Computed values

Compound, Symmetry, measured, Functional, Remark, Result
Mn3Zn2O8, P4_332, -, r²SCAN, the magnetic order is undecided, largest atomic magnetic moment 2.42 μ_B; spontaneous magnetization 0.00 T; energy gain of the FM state over the most stable alternative spin configuration -2 meV per magnetic atom
AlIr3U2, R-3m, -, r²SCAN, -, largest atomic magnetic moment 1.54 μ_B; spontaneous magnetization 0.39 T; abs(P(EF)) 67 %; energy gain of the FM state over the most stable alternative spin configuration 23 meV per magnetic atom
Pa2PrO6, P-3m1, -, r²SCAN, 4f moments left out; the magnetic order is undecided, largest atomic magnetic moment 0.38 μ_B; spontaneous magnetization 0.09 T; abs(P(EF)) 100 %; energy gain of the FM state over the most stable alternative spin configuration 0.0 meV per magnetic atom
Mn5O8, C2/m, "ordered moment 2.4 μB (for Mn, 9 K, neutron powder diffraction)", HSE06, -, largest atomic magnetic moment 4.13 μ_B; spontaneous magnetization 0.00 T; energy gain of the FM state over the most stable alternative spin configuration -17 meV per magnetic atom
MnFe3Co4, Im-3m, -, r²SCAN, -, largest atomic magnetic moment 3.30 μ_B; spontaneous magnetization 2.39 T; abs(P(EF)) 63 %; energy gain of the FM state over the most stable alternative spin configuration 198 meV per magnetic atom
Dy3S2, R-3m, -, r²SCAN, 4f moments left out, largest atomic magnetic moment 0.17 μ_B; spontaneous magnetization 0.11 T; abs(P(EF)) 15 %
Co3Ga4, R-3m, -, r²SCAN, -, largest atomic magnetic moment 0.70 μ_B; spontaneous magnetization 0.00 T; abs(P(EF)) 0.00 %; energy gain of the FM state over the most stable alternative spin configuration -6 meV per magnetic atom
CeGa3, P63/mmc, -, r²SCAN, -, largest atomic magnetic moment 0.81 μ_B; spontaneous magnetization 0.00 T; abs(P(EF)) 0.00 %; energy gain of the FM state over the most stable alternative spin configuration -8 meV per magnetic atom
NiTa, R-3m, -, r²SCAN, the magnetic order is undecided, largest atomic magnetic moment 0.54 μ_B; spontaneous magnetization 0.11 T; abs(P(EF)) 3 %; energy gain of the FM state over the most stable alternative spin configuration 0.0 meV per magnetic atom
FeBiSb14Te24, Cm, -, r2SCAN+rVV10, -, largest atomic magnetic moment 3.61 μ_B; spontaneous magnetization 0.00 T; energy gain of the FM state over the most stable alternative spin configuration -14 meV per magnetic atom
Rh2NiCr, P4/mmm, -, r²SCAN, -, largest atomic magnetic moment 2.67 μ_B; spontaneous magnetization 0.17 T; abs(P(EF)) 55 %; energy gain of the FM state over the most stable alternative spin configuration 28 meV per magnetic atom
Ca4Fe9O17, C2, -, r²SCAN, the magnetic order is undecided, largest atomic magnetic moment 3.83 μ_B; spontaneous magnetization 0.47 T; abs(P(EF)) 100 %; energy gain of the FM state over the most stable alternative spin configuration -149 meV per magnetic atom